{"formula": "tetragonal Pt₄Ta₃", "sg": "I4/mmm", "xc": "MGGAC", "DOS within ~0.2 eV of EF [states/eV per atom]": 0.451}
{"formula": "ilmenite-type GeMnO₃", "sg": "R3̄", "case": "under biaxial strain of -1.5% in the (0001) plane", "xc": "r²SCAN+rVV10", "calculated direct gap Eg,dir [eV]": 2.277}
{"formula": "In3AlAs2Sb2", "sg": "P-4m2", "case": "+2.4% uniaxial strain along [100]", "xc": "r²SCAN", "calculated direct gap Eg,dir [eV]": 0.180}
{"formula": "cubic AlFeMnW", "sg": "F4̄3m", "xc": "PBEsol+SOC", "DOS within ~0.2 eV of EF [states/eV per atom]": 0.256}
{"formula": "YPt3Ge", "sg": "P4mm", "xc": "HSE06", "cell volume per atom [Å^3/atom]": 18.6}
{"formula": "monoclinic Ba₄I₂PbSe", "sg": "P2/m", "case": "under biaxial strain of -4.5% in the (001) plane", "xc": "PBEsol", "cell volume per atom [Å^3/atom]": 39.5}
{"formula": "cubic PtSnY", "sg": "F4̄3m", "xc": "LDA", "bulk modulus B [GPa]": 111}
{"formula": "triclinic Cu₃O₈P₂", "sg": "P1̄", "xc": "PBEsol", "remark": "not the ground state", "bulk modulus B [GPa]": 63}
{"formula": "cubic KLaO₆Ti₂", "sg": "Fm3̄m", "xc": "LDA+U", "calculated bandgap [eV]": 2.01}
{"formula": "Al2S3", "sg": "I41md", "case": "on the lattice of Al2Se3", "xc": "TASK", "remark": "doubtful", "hole effective mass mh* harmonically averaged over directions [m₀]": 1.413}
{"formula": "tetragonal CMn₂Sn₂Zr₂", "sg": "I4/mmm", "xc": "LDA", "remark": "doubtful", "E_form [eV/atom]": -0.40}
{"formula": "hexagonal AsC₂V₄Zn", "sg": "P6̄m2", "case": "+1.5% uniaxial deformation along [112̄0], cell otherwise fixed", "xc": "HSE06", "calculated bandgap [eV]": 0.00}
{"formula": "triclinic AgHg₂S₂ScSe₂", "sg": "P1", "xc": "r²SCAN", "E_form [eV/atom]": -0.70}
{"formula": "monoclinic HfN₃V₂", "sg": "P2₁/m", "case": "lattice fixed to that of HfTi₂N₃", "xc": "HSEsol", "calculated bandgap [eV]": 0.00}
{"formula": "monoclinic C₃Lu₂N₆", "sg": "C2/m", "case": "lattice fixed to that of Y₂C₃N₆", "xc": "HSE06", "calculated direct gap Eg,dir [eV]": 3.926}
{"formula": "SrTaH7", "sg": "P21/m", "case": "at 3 GPa", "xc": "HSE06", "a [angstrom]": 3.705, "lattice parameter b [angstrom]": 6.743, "lattice constant c [angstrom]": 6.769, "crystallographic density Dx [g/cm³]": 5.436, "mean nearest-neighbour (NN) spacing [angstrom]": 1.863, "shortest Ta–neighbor distance in the first coordination shell [angstrom]": 1.754}
{"formula": "rhombohedral HgSe₃TeZn₃", "sg": "R3m", "xc": "PET-OMAD-S (machine-learned potential)", "cell volume per atom [Å^3/atom]": 25.3}
{"formula": "HgS", "sg": "P63/mmc", "xc": "HSE06+D3(BJ)", "cell volume per atom [Å^3/atom]": 20.6, "experiment": "HgS (F-43m): volume = 25.05 Å³/atom (diffraction)"}
{"formula": "YPd2Tl3", "sg": "P6/mmm", "xc": "PET-OMAD-S (machine-learned potential)", "E_form [eV/atom]": -0.20}
{"formula": "Zr3MoCo2Cu2", "sg": "P4mm", "case": "on the lattice of Ti3MoCo2Cu2", "xc": "r²SCAN", "mean nearest-neighbour (NN) spacing [angstrom]": 2.495, "⟨dNN⟩ (Zr site, 14-fold coordination) [angstrom]": 2.824}
{"formula": "MgTiZnGa", "sg": "Pmmm", "xc": "PBEsol", "calculated bandgap [eV]": 0.00}
{"formula": "monoclinic Al₄Ni₇Pt", "sg": "Pm", "xc": "r²SCAN+rVV10", "cell volume per atom [Å^3/atom]": 11.6}
{"formula": "monoclinic Pb₃SeTe₅Zn₃", "sg": "P2/m", "xc": "PET-OMAD-S (machine-learned potential)", "remark": "without LO-TO splitting", "maximum zone-center phonon frequency (no LO-TO splitting) [1/cm]": 154}
{"formula": "rhombohedral CrN₄Nb₂Ta", "sg": "R3m", "xc": "PET-OMat-S (machine-learned potential)", "E_form [eV/atom]": -0.83}